* orthorhombic Co$_{10}$NiPtAl$_{4}$ (space group Imm2), -4.5% uniaxial strain along [100]: DFT-PBEsol electronic DOS in a window of about ±0.4 eV centered on the Fermi energy 1.174 states/eV per atom, spin polarization ratio near the Fermi energy -59.62 %, max. atomic spin moment m$_{s}$ 1.378 μ_B, stress along the uniaxial loading direction (positive for tension) -11.98 GPa
* HfIr5Sn4 (space group P4/mmm): PET-OMat-S (machine-learned potential) volume per atom 17.7 A^3/atom
* cubic Cs$_{2}$RbCuF$_{6}$ (space group Fm$\bar{3}$m): DFT-HSE06 total magnetic moment per atom 0.20 μB per atom
* monoclinic Sc$_{6}$Sb$_{4}$SeS (space group C2): DFT-r2SCAN density ρ 5.131 g/cm³, average distance from each atom to its closest neighbor 2.792 Å, a-axis length 7.036 Å, length of lattice vector b 12.12 Å, c lattice constant 6.978 Å, cell angle beta (conventional cell) 109.3 °
* SbIn3S4Te2 (space group Cm): PET-MAD-S 1.6 (machine-learned potential) Hill-averaged shear modulus G$_{H}$ 8.92 GPa, Hill Young's modulus E$_{H}$ 22.95 GPa, Poisson's ratio ν$_{H}$ in the Hill approximation 0.286, longitudinal wave velocity of the polycrystalline aggregate 2.622 km s⁻¹, aggregate shear-wave velocity V$_{S}$ 1.434 km s⁻¹, Debye temperature from elastic wave velocities 149.1 K
* Zn6GeO8 (space group Fm-3m), at 6 GPa: PBEsol+SOC electronic DOS in a window of about ±0.4 eV centered on the Fermi energy 0.216 states/eV per atom
* monoclinic In$_{5}$GaAs$_{2}$Sb$_{4}$ (space group Pm), +1% uniaxial strain along [010]: OFR2 calculated bandgap energy 0.00 eV
* orthorhombic Ru$_{3}$Ga$_{2}$B$_{2}$ (space group Cmmm): DFT-HSE06 volume per atom 11.2 A^3/atom
* monoclinic BaFeCoP$_{2}$ (space group C2): r2SCAN+rVV10 (remark: doubtful: it includes the strain energy of another functional's geometry) formation energy -0.83 eV atom⁻¹
* tetragonal Pt$_{6}$PbAl (space group P4/mmm): DFT-r2SCAN formation energy -0.43 eV atom⁻¹
* trigonal InGaB$_{2}$N$_{4}$ (space group P3m1): DFT-PBEsol volume per atom 9.4 A^3/atom
* tetragonal TiTa$_{2}$Mo$_{5}$ (space group I4/mmm): HSE12 electronic DOS in a window of about ±0.2 eV centered on the Fermi energy 0.563 states/eV per atom
* rhombohedral Ba$_{2}$AuO$_{2}$Br (space group R$\bar{3}$m): BEEF-vdW formation energy -2.17 eV atom⁻¹
* Fe2Co2Si (space group R-3m): DFT-PBEsol minimum optical phonon frequency ω$_{min}$ at the Γ point (imaginary modes negative) 226.4 cm⁻¹
* monoclinic Zr$_{3}$S$_{3}$Se$_{2}$Te (space group Cm), -3% biaxial strain in the (001) plane: r2SCAN+D3(BJ) electronic DOS in a window of about ±0.2 eV centered on the Fermi energy 0.143 states/eV per atom, strain energy per atom 20.43 meV atom⁻¹, average in-plane stress (tensile positive) -4.161 GPa
* rhombohedral Sb$_{4}$MnSe$_{8}$ (space group R$\bar{3}$m): SevenNet-l3i5 (machine-learned potential) volume per atom 27.1 A^3/atom
* orthorhombic As$_{3}$InS$_{6}$ (space group Cmc2$_{1}$): PET-MAD-S 1.6 (machine-learned potential) bulk modulus B 14 GPa
* SrNiGe2 (space group Cmcm): EV93 electronic DOS in a window of about ±0.2 eV centered on the Fermi energy 0.517 states/eV per atom
* orthorhombic Mg$_{3}$TeSe$_{2}$ (space group Immm), +2% biaxial strain in the (010) plane: DFT-r2SCAN volume per atom 23.0 A^3/atom
* rhombohedral Pb$_{7}$STe$_{6}$ (space group R$\bar{3}$m), at 2 GPa: MACE-MPA-0 (machine-learned potential) volume per atom 32.6 A^3/atom
* monoclinic Ba$_{2}$CaNbS$_{6}$ (space group C2/m): DFT-r2SCAN electronic DOS in a window of about ±0.2 eV centered on the Fermi energy 0.795 states/eV per atom
* triclinic C$_{12}$H$_{12}$Cl$_{4}$N$_{2}$Ni (space group P$\bar{1}$): HSE06+D3(BJ) (remark: doubtful) hole effective mass m$_{h}$* harmonically averaged over directions 2.919 m0
* cubic SiN$_{2}$ (space group Pa$\bar{3}$), +2.4% biaxial strain in the (001) plane, other dimensions held: mBJ (remark: doubtful) hole effective mass m$_{h}$* harmonically averaged over directions 0.733 m0
* tetragonal FeIrNi$_{6}$ (space group P4/mmm): PET-OMat-S (machine-learned potential) bulk modulus B 194 GPa
* Hg3GeS2Se2 (space group Cmmm): DFT-r2SCAN density ρ 8.480 g/cm³, average distance from each atom to its closest neighbor 2.730 Å, a-axis length 7.862 Å, length of lattice vector b 11.39 Å, c lattice constant 3.921 Å, mean bond length between the Hg site and its 6 nearest neighbours 2.835 Å
* orthorhombic Sr$_{2}$Nb$_{2}$O$_{7}$ (space group Cmc2$_{1}$), -1.5% biaxial strain in the (001) plane: DFT-r2SCAN volume per atom 13.7 A^3/atom [measured: unstrained Sr2Nb2O7 (Cmc21): volume = 13.58 Å³/atom (diffraction)]
* orthorhombic W$_{4}$ReMo$_{3}$Sn$_{4}$ (space group Amm2), +1.5% biaxial strain in the (100) plane: DFT-HSE06 electronic DOS in a window of about ±0.4 eV centered on the Fermi energy 0.321 states/eV per atom, strain energy per atom 9.010 meV atom⁻¹, average in-plane stress (tensile positive) 5.045 GPa
* tetragonal WPtCu (space group I4mm): PET-OMat-S (machine-learned potential) formation energy 0.07 eV atom⁻¹
* tetragonal Ru$_{3}$Mo$_{4}$ (space group I4/mmm): DFT-PBEsol volume per atom 14.7 A^3/atom
* CS2 (space group R-3c), at 1 GPa: rVV10 threshold energy for strong absorption (10 per micrometer) 2.786 eV, reflectivity R(λ = 589 nm) 23.34 %, real part of the complex refractive index at 589 nm 2.870, extinction coefficient at 589 nm 0.000, real part of the complex refractive index at 193 nm 1.642, extinction coefficient at 193 nm 0.495
* tetragonal CoPtNi$_{3}$Al$_{3}$ (space group P4mm): DFT-PBEsol electronic DOS in a window of about ±0.2 eV centered on the Fermi energy 0.639 states/eV per atom, Hill-averaged shear modulus G$_{H}$ 71.13 GPa, Hill Young's modulus E$_{H}$ 190.6 GPa, C$_{11}$ 243.8 GPa, C$_{12}$ 163.2 GPa, C$_{13}$ 186.3 GPa
* In3AlP3As (space group Pmm2): DFT (LDA) (remark: doubtful: it includes the strain energy of another functional's geometry) formation energy -0.28 eV atom⁻¹